Calculated properties

Task: estimate the DFT-r2SCAN result for L12 TiPt3 (Pm-3m) (remark: doubtful).
Answer: DOS near EF (about ±0.2 eV) 0.381 states/eV per atom and mean Fermi speed 2.673 10⁵ m/s

Task: estimate the DFT-r2SCAN result for ZnLi2GeS2Se2 (Fmm2).
Answer: crystal density 3.648 g/cm³, mean NN distance 2.328 angstrom, lattice parameter along the a axis 7.574 angstrom, lattice constant b 7.751 angstrom, unit-cell edge length c 11.60 angstrom and Li-site bond length averaged over the 4 nearest neighbours 2.449 angstrom

Q: What does PET-OMAD-S (machine-learned potential) give for Mo4Se3Te5 (Cm) (remark: doubtful: it includes the strain energy of another functional's geometry)?
A: The formation energy is -0.41 eV per atom.

Q: What does rSCAN give for Ta3Nb2CrC6 (P3m1)?
A: The net spin moment is 0.19 Bohr magnetons per atom.

Task: estimate the DFT-HSE06 result for SnPtSe3 (C2/m) (on the lattice of PdSnSe3).
Answer: calculated bandgap energy 1.58 eV

Task: estimate the DFT-r2SCAN result for Pd3Si4 (C2/m) (-1% biaxial strain in the (001) plane).
Answer: longest Si–X distance (X = first-shell neighbor) 2.771 angstrom and lattice strain Δd/d0 of the (001) planes 1.230 %

Q: What does DFT-HSE06 give for fluorite-type PbO2 (at 1.5 GPa)?
A: The calculated bandgap energy is 0.00 eV.
When PbO2 (β, P42/mnm) at ambient pressure is measured, the optical gap is 1.7 eV.

Q: What does SG4 give for Ga2AlAg3S6 (P31c) (+2.4% uniaxial strain along [11-20], other dimensions held) (remark: doubtful: the result may have an error that comes from the set-up or the analysis)?
A: The electron effective mass m* is 0.13 m₀.

Q: What does vdW-DF2 give for Mn2BaGe2 (I4/mmm) (spins ferromagnetic)?
A: The formation energy is -0.26 eV per atom.

Task: estimate the DFT-r2SCAN result for AlW6Ti (R-3m).
Answer: average volume per atom 15.7 Å³ per atom

Q: What does DFT-r2SCAN give for MnO (Cm) (at 6 GPa)?
A: The average volume per atom is 12.3 Å³ per atom.
In the lab, MnO (Fm-3m) at ambient pressure shows a volume of 10.99 Å³/atom (diffraction).

Task: estimate the DFT-PBEsol result for PtCo3Fe2 (P-3m1) (-2.4% uniaxial strain along [0001]).
Answer: lattice parameter along the a axis 4.027 angstrom, unit-cell edge length c 4.891 angstrom, crystal density 11.69 g/cm³, mean NN distance 2.372 angstrom, min. Co–1NN distance 2.335 angstrom and longest Co–X distance (X = first-shell neighbor) 2.707 angstrom

Q: What does PET-OMat-S (machine-learned potential) give for ordered TaMn2Ge0.5Si0.5 (P4/mmm) (remark: without LO-TO splitting)?
A: The ω_max(Γ) is 344 cm^-1.

Task: estimate the r²SCAN+rVV10 result for CuSiS2Se (C2/m) (+3.6% biaxial strain in the (001) plane).
Answer: calculated bandgap energy 0.00 eV

Task: estimate the DFT-r2SCAN result for a 2D sheet of CrOCl (-0.5% uniaxial strain in its plane, at right angles to a shortest lattice vector).
Answer: maximum atom-resolved spin moment 2.914 Bohr magnetons, energy relative to the unstrained structure 0.387 meV atom⁻¹ and uniaxial membrane stress (negative in compression) -0.997 N/m

Task: estimate the DFT-r2SCAN result for CuAg3Se2 (R-3m).
Answer: electron effective mass m* 0.31 m₀